orthorhombic magnesium chromite (MgCr2O4) [Cmcm]; PBEsol; average volume per atom: 9.1 Å³/atom [expt.: MgCr2O4 (Fd-3m): volume 10.32 Å³/atom (293 K, diffraction)]
monoclinic Pb3Bi(PO4)3 [Cc]; PBEsol; calculated lowest direct bandgap: 3.75 eV
α-boron suboxide; PBE+D3; B_0: 234 GPa [expt.: bulk modulus 243 GPa (polycrystal, 99% dense, pulse-echo ultrasound)]
manganese germanium diphosphide chalcopyrite; LAK; unit-cell edge length a: 5.664 Å; c: 10.801 Å
hexagonal K3SmGa3B12S12I [P6_322]; B3LYP; unit-cell edge length a: 13.077 Å; c: 9.490 Å [expt.: a = 12.921, c = 9.318 Å (293 K, diffraction)]
cubic praseodymium hexaboride (PrB6) [Pm-3m]; BLYP; unit-cell edge length a: 4.176 Å [expt.: a = 4.13 Å (cubic, X-ray diffraction)]
L12 TaRh3; r²SCAN+rVV10; unit-cell edge length a: 3.852 Å [expt.: a = 3.86 Å]
orthorhombic sodium nitrite (NaNO2) [Imm2]; B3LYP; formation energy: -0.88 eV/atom [expt.: formation enthalpy -358.7 kJ/mol (298 K)]